Computed values

Crystal & Space group & System & Theory & Atomic volume [Å³ per atom] & experiment \\
\hline
monoclinic zirconium beryllium telluride Zr7Be2Te2 & C2/m, No. 12 & nonmagnetic calculation & r2SCAN & 20.6 & - \\
rhombohedral Mg3(PO4)2 & R-3m, No. 166 & - & r2SCAN & 9.8 & Mg3(PO4)2 (P21/c): volume = 12.24 Å³/atom (296 K, diffraction) \\
tetragonal CaSO4 & I4_1/amd, No. 141 & - & r2SCAN & 12.4 & CaSO4 (Cmcm): volume = 12.73 Å³/atom (diffraction) \\
monoclinic potassium vanadium oxide K2V7O11 & C2, No. 5 & - & r2SCAN+U & 11.8 & - \\
orthorhombic iron sulfide FeS & Pnma, No. 62 & - & r2SCAN & 19.2 & FeS (P-62c): volume = 15.11 Å³/atom (diffraction) \\
cubic Ni-Rh-Cu-Sn compound NiRhCuSn & F-43m, No. 216 & - & r2SCAN & 13.9 & - \\
LiHS & P4122 & - & r2SCAN & 15.7 & LiHS (Ama2): volume = 15.90 Å³/atom (diffraction) \\
rhombohedral ordered CaCd1.5Zn0.5 & R-3m, No. 166 & - & r2SCAN & 23.7 & - \\
orthorhombic rubidium selenide Rb2Se & Pnma, No. 62 & - & r2SCAN+rVV10 & 37.7 & Rb2Se (Fm-3m): volume = 42.97 Å³/atom (diffraction) \\
hexagonal Th-Ni compound ThNi2 & P6/mmm, No. 191 & nonmagnetic calculation & r2SCAN & 18.1 & ThNi2 (P6/mmm): volume = 17.50 Å³/atom (diffraction) \\
orthorhombic thallium mercury selenide Tl2Hg3Se4 & Pnna, No. 52 & - & r2SCAN+rVV10 & 28.6 & Tl2Hg3Se4 (C2/c): volume = 27.26 Å³/atom (293 K, diffraction) \\
orthorhombic sodium phosphide NaP & P2_12_12_1, No. 19 & - & LAK & 20.9 & volume = 21.60 Å³/atom (diffraction) \\